Calculated properties

Formula, Symmetry, System, Method, Remark, Result, expt.
BaPd2Sn, R-3m, -, r2SCAN+D3(BJ)-ATM, -, volume per atom 25.6 Å3/atom, -
Co4NbTa3Ge4, #215, "uniaxial strain ∥ [110]: +1%, transverse dimensions constant", r²SCAN, without LO-TO splitting, ω_max(Γ) 316 cm⁻¹, -
H5NBr2, #44, at a pressure of 4 GPa, HSE06+D3, without LO-TO splitting, ω_max(Γ) 3292 cm⁻¹, -
rock-salt CdO, -, -0.75% (110) biaxial strain, mBEEF, -, volume per atom 13.3 Å3/atom, unstrained CdO (Fm-3m): volume = 12.94 Å³/atom (diffraction)
Ga2SbSe4, #87, -, HSE06, -, volume per atom 27.0 Å3/atom, -
AgCdIrH6, F-43m, -, LDA (VWN), -, hole eff. mass (directional harmonic avg.) 0.840 m_e, -
Bi2RbNaS4, #5, -, TASK, -, electron effective mass m* 0.51 m_e, -
CaGa2S4, Cccm, -, PBEsol, -, frequency of the lowest Γ-point optical mode (negative values denote imaginary frequencies) 60.51 cm⁻¹; lattice thermal conductivity (κxx + κyy + κzz)/3 at room temperature 3.188 W/mK; average lattice thermal conductivity of the isotopically pure crystal at room temperature 3.217 W/mK, -
Cd2MgSTe2, Cm, -, PBEsol, doubtful, ε∞ (isotropic average) 6.984; lattice thermal conductivity (κxx + κyy + κzz)/3 at room temperature 4.333 W/mK; average lattice thermal conductivity of the isotopically pure crystal at room temperature 4.419 W/mK; isotropically averaged refractive index n(λ → ∞) 2.643, -
ZrK2TeO6, #225, -, r²SCAN, -, formation enthalpy -2.27 eV/atom, -
RuMoV2, #225, -, r²SCAN, -, formation enthalpy -0.31 eV/atom, -
B3AlPSb3, #160, -, HSEsol, -, average DOS within approximately ±0.2 eV of the Fermi level 0.149 states/eV per atom, -
ZnZr2La, #123, -, optB88-vdW, doubtful: it includes the strain energy of another functional's geometry, formation enthalpy -0.02 eV/atom, -
PbCdAs2, #115, -, PBEsol, -, formation enthalpy 0.08 eV/atom, -
Pd5SnSe2, I4/mmm, +1.5% biaxial strain in the (001) plane, r2SCAN+D3(BJ), -, average DOS within approximately ±0.2 eV of the Fermi level 0.460 states/eV per atom; strain energy 2.844 meV/atom; mean in-plane stress σ∥ (positive = tensile) 1.493 GPa, -
Mo2Ti3Si2C7, #160, -1.5% (0001) biaxial strain, SevenNet-0 (machine-learned potential), -, volume per atom 12.1 Å3/atom, -
D019 GaFe3, -, -0.8% (10-10) biaxial strain, HSE06, -, average DOS within approximately ±0.2 eV of the Fermi level 0.386 states/eV per atom; spin polarization near the Fermi level -30.34 %; maximum spin magnetic moment on a single atom 3.080 μ_B, unstrained GaFe3 (Fm-3m): ordered moment = 1.7 μB (for Fe)
Ni2PtHf, #123, lattice parameters set to HfPtPd2 values, MS2, -, average DOS within approximately ±0.2 eV of the Fermi level 0.277 states/eV per atom; average band velocity magnitude at EF 2.466 10⁵ m/s; maximum spin magnetic moment on a single atom 0.000 μ_B, -
Cd7S2Se2Te3, #160, -, PET-OMat-S+D3(BJ) (machine-learned potential), -, frequency of the lowest Γ-point optical mode (negative values denote imaginary frequencies) 14.47 cm⁻¹, -
AlGa3Mg2O8, #160, -, r²SCAN, -, frequency of the lowest Γ-point optical mode (negative values denote imaginary frequencies) 126.8 cm⁻¹; lattice thermal conductivity (κxx + κyy + κzz)/3 at room temperature 16.87 W/mK; phonon thermal conductivity κph in the plane normal to c at room temperature 16.84 W/mK; c-axis κ_lat at room temperature 16.93 W/mK; average lattice thermal conductivity of the isotopically pure crystal at room temperature 17.01 W/mK, -
Sn2SeTe, #166, -, PBEsol, -, volume per atom 28.6 Å3/atom, -
In2Ca2Se5, #164, -, PET-MAD-S 1.6+D3(BJ) (machine-learned potential), -, volume per atom 28.3 Å3/atom, -
Hg3Mg2STe4, #160, -, HLE17, doubtful: the gap is so narrow that the bands may be inverted, electron effective mass m* 0.07 m_e, -
CsHgZn3As3, Pmm2, -, r²SCAN, -, volume per atom 24.7 Å3/atom, -
ZnMg4S3Se2, #160, -0.5% (0001) biaxial strain, SCAN0, -, calculated direct band gap 4.286 eV, -
Co2NbTaSi2, #115, -, M06-SX, -, volume per atom 14.4 Å3/atom, -
ZrAg5O3, P31m, -, r²SCAN, without LO-TO splitting, ω_max(Γ) 682 cm⁻¹, -
CdZnBe2S4, #6, -, HSE06, -, calculated direct band gap 3.550 eV, -
ZnAg2GeTe2Se2, #1, -, PBEsol, -, volume per atom 26.8 Å3/atom, -
SbScSeSTe, Cm, -, LDA, doubtful: it includes the strain energy of another functional's geometry, ΔH_mix relative to SbScSe2Te (Cm) and SbScS2Te (Cm) 10.98 meV/atom, -
GaZr2, #140, -, TM, -, formation enthalpy -0.56 eV/atom, "formation enthalpy = -160.2 kJ/mol (powder, high-temperature direct synthesis calorimetry)"
RuIr3, Pmmm, -, vdW-DF-cx, -, calculated energy band gap 0.00 eV, -